Calculated properties

| Formula | Space group | Case | Functional | Remark | Result | measured |
|---|---|---|---|---|---|---|
| Mg4NiTl | I422 | - | r2SCAN | - | lowest zone-center optical phonon frequency (negative if imaginary) 71.72 1/cm | - |
| NaMgAsO4 | I-4 | - | HSE12s | - | theoretical lowest direct bandgap 6.374 eV | - |
| SiSSe | C2/m | at 3 GPa | PET-OMat-S+D3(BJ) (machine-learned potential) | - | lowest zone-center optical phonon frequency (negative if imaginary) 78.61 1/cm | - |
| tetragonal zircon BiVO4 | - | +0.8% uniaxial strain along [100] | PBEsol | - | lowest zone-center optical phonon frequency (negative if imaginary) 70.59 1/cm | - |
| Au2CuPSe4 | I-4 | - | PBEsol | - | mean atomic volume 22.5 Å³/atom | - |
| RbBr3 | P-1 | - | r2SCAN | - | theoretical band-gap energy 2.03 eV | - |
| CoCu4In | F-43m | - | GAM | not the ground state | magnetic moment 0.28 Bohr magnetons per atom | - |
| BaIn2Te2Se2 | C2 | - | HSE06 | - | formation enthalpy -1.05 eV/atom | - |
| BaSr3Ag4Sb4 | C2/m | - | MS-B86bl | doubtful: the gap is so narrow that the bands may be crossed or inverted | theoretical band-gap energy 0.08 eV | - |
| BaCN2 | R-3m | - | LDA | - | mean atomic volume 19.4 Å³/atom | - |
| LaAgPdIn | R3m | - | mBEEF | doubtful: it includes the strain energy of another functional's geometry | formation enthalpy -0.65 eV/atom | - |
| Hf3InN | Pmmm | - | r2SCAN | - | theoretical band-gap energy 0.00 eV | - |
| Mg4ZnCdAs4 | Cm | - | PBEsol | - | average distance from the Mg site to its first coordination shell 2.886 Å | - |
| Hf6Se5S | P-62m | - | LAK | - | average DOS within approximately ±0.4 eV of the Fermi level 0.294 states/eV per atom | - |
| V3CuN | Pm-3m | - | SOGGA11 | - | average DOS within approximately ±0.2 eV of the Fermi level 1.146 states/eV per atom; G_Hill 78.81 GPa; Young's modulus E in the Hill approximation 209.3 GPa; C11 323.9 GPa; C12 142.7 GPa; C44 71.79 GPa | - |
| ordered Cd0.5Zn0.5S | P-4m2 | - | PBEsol | - | mean atomic volume 21.8 Å³/atom | - |
| Ag2Ga2STe3 | C2 | at 1.5 GPa | HSE06 | without LO-TO splitting | top zone-centre optical mode 332 1/cm | - |
| AlGaSbBi | I2_12_12_1 | - | PBEsol | - | shear sound speed (polycrystalline) 2.095 km s⁻¹; Θ_D (elastic) 222.6 K | - |
| NbW2B6 | R-3m | - | HSE06 | - | mean atomic volume 8.8 Å³/atom | - |
| Hg2AlBiO6 | R3 | on the lattice of Cd2AlBiO6 | HSE06 | - | theoretical band-gap energy 1.39 eV | - |
| Ta2W2CN3 | Pmm2 | - | r2SCAN | - | average DOS within approximately ±0.2 eV of the Fermi level 0.312 states/eV per atom | - |
| MnPt2Ga | Fm-3m | - | r2SCAN | - | magnetic moment 1.11 Bohr magnetons per atom | - |
| Sc3Ti3Ru2Al4 | I4/mmm | - | HSE06 | - | formation enthalpy -0.56 eV/atom | - |
| Sr2Ta2O7 | Cmcm | at 15 GPa | r2SCAN | - | length of lattice vector a 3.898 Å; unit cell dimension b 25.63 Å; cell parameter along the c axis 5.545 Å; theoretical density 7.781 g/cm³; average nearest-neighbor distance 1.997 Å; minimum first-shell coordination distance d_min of O 1.819 Å | Sr2Ta2O7 (Cmcm): a = 3.938, b = 27.199, c = 5.693 Å (on the paper's own axes) |